Task: estimate the DFT-r2SCAN result for MnFePt2Ni2 (space group P2).
Answer: DOS within ~0.4 eV of E_F 0.971 states/eV per atom and largest on-site spin moment 3.602 μ_B

When Co2B (I4/mcm) is measured, the ordered moment is 0.764 μB (for Co, saturation magnetization).
Q: What does DFT-PBEsol give for Co2B (space group Pnma)?
A: The DOS within ~0.4 eV of E_F is 0.991 states/eV per atom, the spin polarisation near the Fermi level is -21.14 %, the largest on-site spin moment is 0.914 μ_B and the E − E(I4/mcm) is 50.24 meV/atom.

Task: estimate the optB88-vdW result for Ni2SnBi (space group P3m1).
Answer: DOS within ~0.4 eV of E_F 0.561 states/eV per atom

Q: What does mBEEF give for PuGe3 (space group Pm-3m) (remark: not the ground state)?
A: The DOS within ~0.4 eV of E_F is 1.189 states/eV per atom and the largest on-site spin moment is 5.161 μ_B.